DFT results

Calculations on Ca₂Y₂AgAuSe₂Te₄ (Amm2) with vdW-DF3-opt1 yield a volume of 26 Å³/atom. Calculations on ordered CaIn₂Si₀.₅Ge₁.₅ (Cm) with PET-MAD-S 1.6 (machine-learned potential) yield a volume of 25 Å³/atom. Calculations on titanium rhodium phosphide (TiRhP) (P-62m) with MACE-MPA-0 (machine-learned potential) yield a volume of 14 Å³/atom. With DFT-HSE06, we obtain for InGa4As2Sb3 (R3m) (+0.75% uniaxial strain along [0001]) a volume of 28 Å³/atom. With rVV10, we obtain for ReSeTe (Pm) a volume of 24 Å³/atom. With r2SCAN+D4, we obtain for ZnAlBO₄ (I-4) (+0.8% (001) biaxial strain) a volume of 10 Å³/atom. With DFT-r2SCAN, we obtain for titanium indium phosphide (Ti₆In₂P) (P-62m) a volume of 18 Å³/atom. With DFT-r2SCAN, we obtain for Si₂GeC (P-4m2) a volume of 15 Å³/atom. Calculations on the W-Cu compound W₅Cu (P4/mmm) with DFT-PBEsol yield a volume of 15 Å³/atom. Calculations on Sc3InGaN5 (Imm2) with DFT-PBEsol yield a volume of 11 Å³/atom. With vdW-DF-cx, we obtain for SbCrO₃ (R3c) a volume of 12 Å³/atom. With DFT-r2SCAN, we obtain for PtBiS (P213) a volume of 21 Å³/atom. With DFT-PBEsol, we obtain for scandium aluminum carbide (Sc₃AlC) (Cmmm) a volume of 18 Å³/atom. With DFT-PBEsol, we obtain for hafnium zirconium tungsten nitride (HfZr₄WN₆) (P3m1) a volume of 11 Å³/atom. With rSCAN, we obtain for Hf₃CO₂ (I4/mmm) a volume of 12 Å³/atom. With PET-OMAD-S (machine-learned potential), we obtain for ordered In₀.₈Al₀.₂Sb (I-4m2) a volume of 33 Å³/atom. With SCAN+rVV10, we obtain for SbRhF₆ (R-3) a volume of 14 Å³/atom. Calculations on ordered Ga₀.₂₅Al₀.₇₅As (R3m) with PET-MAD-S 1.6 (machine-learned potential) yield a volume of 23 Å³/atom. Calculations on potassium silver phosphide (K₃Ag₃P₂) (R-3m) with r2SCAN+D4 yield a volume of 26 Å³/atom. With PET-OMat-S (machine-learned potential), we obtain for magnesium indium aluminum telluride (MgInAlTe₄) (I-4) (ε_[100] = +1%, uniaxial) a volume of 35 Å³/atom. Calculations on MgTl2SiSe4 (I-42m) with DFT (LDA) yield a volume of 24 Å³/atom. Calculations on magnesium cadmium telluride (MgCd₂Te₃) (P-3m1) with DFT-PBEsol yield a volume of 27 Å³/atom. With DFT-r2SCAN, we obtain for NaAlI4 (I-4) a volume of 48 Å³/atom. As measured, NaAlI4 (Pnma) has a volume of 41.29 Å³/atom (diffraction). With DFT-PBEsol, we obtain for ZrTa2Rh9 (P-3m1) (-2% uniaxial strain along [11-20]) a volume of 14 Å³/atom. Calculations on strontium gold lithium silicide (SrAuLiSi₂) (I-4m2) with DFT-PBEsol yield a volume of 19 Å³/atom. With rVV10, we obtain for PtCl₃I (C2/m) a volume of 26 Å³/atom. With DFT-HSE06, we obtain for silver hafnium tungsten oxide (Ag₂HfWO₆) (R-3) a volume of 12 Å³/atom. With DFT-PBEsol, we obtain for BaRaCaWO₆ (F-43m) a volume of 15 Å³/atom. Calculations on orthorhombic Cu₂ZnSiS₄ (-0.75% (001) biaxial strain) with DFT-r2SCAN yield a volume of 18 Å³/atom. Experimentally, unstrained Cu2ZnSiS4 (Pmn21) has a volume of 18.26 Å³/atom (296 K, diffraction). With DFT-r2SCAN, we obtain for ordered Mo₀.₅W₀.₅O₃ (Pma2) a volume of 14 Å³/atom. With TM, we obtain for hafnium platinum silicide (HfPt₂Si₂) (I4/mmm) a volume of 16 Å³/atom. With DFT-PBEsol, we obtain for lanthanum gold silver germanide (LaAuAgGe₂) (I-4m2) a volume of 20 Å³/atom.